1. trigonal CaNiZnF<sub>6</sub> (calcium nickel zinc fluoride) [No. 163]: PBE+U maximum local spin moment 1.840 Bohr magnetons
2. Ba<sub>3</sub>ICl<sub>5</sub>, 2D form: revPBE electron band mass 0.59 mₑ
3. trigonal ScInNP [No. 156], +1.5% (0001) biaxial strain: PET-OMAD-S (machine-learned potential) lowest optical-branch frequency at the BZ center (negative for an imaginary mode) 93.17 cm⁻¹
4. hexagonal Lu-Ni compound LuNi<sub>5</sub> [No. 191], shear strain of +1.12% between the [0001] and [11-20] directions: PBE mean nearest-neighbour distance 2.476 angstrom, minimum distance from Ni to its nearest neighbors 2.411 angstrom, longest Ni bond length in the first coordination shell 2.433 angstrom
5. spinel Co2TiO4 [Fd-3m], at 10 GPa: PBEsol cell parameter a 8.183 angstrom, density 5.570 g/cm^3, mean nearest-neighbour distance 1.875 angstrom, average of the 6 shortest interatomic distances from the Co site 2.020 angstrom [experimental value: Co2TiO4 (spinel, Fd-3m) at ambient pressure: a = 8.42 Å, density 5.07 g/cm³ (X-ray density)]
6. rock salt barium selenide: PBE Poisson's ratio (Hill) 0.249, longitudinal wave velocity of the polycrystalline aggregate 3.656 km/s, S-wave velocity of the polycrystalline material 2.112 km/s, Debye temperature derived from elastic moduli 208.9 K
7. rhombohedral ordered Ga<sub>0.2</sub>Al<sub>0.8</sub>As [No. 160], under uniaxial strain of +2.4% in the [0001] direction: r²SCANh theoretical band gap E<sub>g</sub> 2.10 eV
8. rock salt germanium selenide, +1.5% (001) biaxial strain: revPBE cell volume per atom 24.9 Å3/atom [experimental value: unstrained GeSe (Pnma): volume 22.91 Å³/atom (diffraction)]
9. monoclinic ordered WS<sub>1.25</sub>Te<sub>0.75</sub> [No. 6]: r²SCAN+rVV10 (remark: doubtful) electron band mass 0.77 mₑ
10. monoclinic K<sub>2</sub>CoI<sub>4</sub> (potassium cobalt iodide) [No. 11], +0.8% (001) biaxial strain: optB88-vdW maximum local spin moment 2.329 Bohr magnetons
11. trigonal BeCd<sub>2</sub>S<sub>2</sub>Se [No. 156]: PET-OMat-S (machine-learned potential) Hill-averaged shear modulus G<sub>H</sub> 15.84 GPa, Young's modulus E in the Hill approximation 43.35 GPa, C<sub>11</sub> 65.45 GPa, C<sub>12</sub> 46.47 GPa, C<sub>13</sub> 39.66 GPa, C<sub>33</sub> 124.2 GPa
12. tetragonal ordered Mg<sub>0.2</sub>Zn<sub>0.8</sub>S [No. 119], in the unit cell of CdZn<sub>4</sub>S<sub>5</sub>: PBE theoretical minimum direct energy gap 2.091 eV
13. ZrGeO4 [Pmn21]: rigid-ion Morse (force field) Hill-averaged shear modulus G<sub>H</sub> 120.7 GPa, Young's modulus E in the Hill approximation 315.2 GPa, Poisson's ratio (Hill) 0.305, longitudinal wave velocity of the polycrystalline aggregate 8.699 km/s, S-wave velocity of the polycrystalline material 4.606 km/s, Debye temperature derived from elastic moduli 687.5 K
14. monoclinic yttrium tantalate [No. 4], +2.4% biaxial (001) strain at constant perpendicular cell length: PBE mean in-plane stress (negative in compression) 8.672 GPa
15. wurtzite cadmium selenide, -2.4% (0001) biaxial strain: LDA (VWN) (remark: doubtful: the gap is so narrow that the bands may be inverted) directional harmonic mean hole mass ⟨1/m<sub>h</sub>*⟩⁻¹ 0.086 mₑ [experimental value: unstrained CdSe (P63mc): hole mass 0.6 m_e]
16. marcasite-type ruthenium diarsenide: r2SCAN directional harmonic mean hole mass ⟨1/m<sub>h</sub>*⟩⁻¹ 0.287 mₑ
17. tetragonal RbKNb<sub>2</sub>O<sub>6</sub> (rubidium potassium niobium oxide) [No. 123], under uniaxial strain of -0.8% in the [001] direction: B3LYP theoretical minimum direct energy gap 3.193 eV
18. orthorhombic hafnia [No. 29], +2% (001) biaxial strain: PBE (remark: doubtful) E<sub>strained</sub> − E<sub>unstrained</sub> 10.65 meV/atom
19. tetragonal ordered BaCl<sub>0.4</sub>Br<sub>1.6</sub> [No. 85]: PET-MAD-S 1.6 (machine-learned potential) ΔH<sub>f</sub> -2.75 eV/atom
20. Ta2Nb3C2N3 [Amm2]: PBEsol cell volume per atom 10.9 Å3/atom
21. InGaP2 [P3m1]: HSE06@PBE theoretical band gap E<sub>g</sub> 1.46 eV [experimental value: InGaP2 (phase not stated): band gap 1.83 eV (p-type layer in tandem cell)]
22. L10 AuAg [P4/mmm], +0.5% biaxial strain in the (100) plane: PBE N(E) within ~0.2 eV of E<sub>F</sub> 0.247 states/eV per atom, mean carrier speed at the Fermi energy 11.47 10⁵ m/s, E<sub>strained</sub> − E<sub>unstrained</sub> 0.491 meV/atom, mean in-plane stress (negative in compression) 0.922 GPa
23. rhombohedral Ta-Nb-Mo compound TaNbMo<sub>3</sub> [No. 160], under uniaxial strain of +2.4% in the [1-100] direction: r2SCAN theoretical band gap E<sub>g</sub> 0.00 eV
24. cubic Cu<sub>6</sub>NBr<sub>3</sub> [No. 225]: PBEsol (remark: doubtful: the gap is so narrow that the bands may be inverted) directional harmonic mean hole mass ⟨1/m<sub>h</sub>*⟩⁻¹ 0.595 mₑ
25. trigonal TaCrP<sub>2</sub> (tantalum chromium phosphide) [No. 156]: MACE-MPA-0 (machine-learned potential) (remark: without LO-TO splitting) highest Γ-point phonon frequency 322 cm⁻¹
26. monoclinic Al<sub>7</sub>As<sub>3</sub>Sb<sub>4</sub> [No. 8]: r2SCAN theoretical band gap E<sub>g</sub> 1.18 eV
27. orthorhombic PbSnCs<sub>2</sub>Br<sub>3</sub>Cl<sub>3</sub> [No. 47]: PBEsol density 4.204 g/cm^3, mean nearest-neighbour distance 3.042 angstrom, cell parameter a 5.723 angstrom, unit-cell parameter b 5.835 angstrom, c 11.09 angstrom, average of the 6 shortest interatomic distances from the Pb site 2.866 angstrom
28. tetragonal ordered InAs<sub>0.5</sub>Sb<sub>0.5</sub> [No. 115]: vdW-DF-cx (remark: without LO-TO splitting) highest Γ-point phonon frequency 200 cm⁻¹
29. Cu2NiSn [Fm-3m]: LDA cell volume per atom 13.0 Å3/atom [experimental value: volume 13.26 Å³/atom (diffraction)]
30. L12 AuPd<sub>3</sub> [No. 221]: PBEsol (remark: without LO-TO splitting) highest Γ-point phonon frequency 209 cm⁻¹
31. tetragonal Ni-Cu-Al compound Ni<sub>2</sub>CuAl<sub>3</sub> [No. 99]: PW91 cell volume per atom 12.8 Å3/atom
32. orthorhombic InGaPSb [No. 25], +2% (001) biaxial strain: WC cell volume per atom 27.9 Å3/atom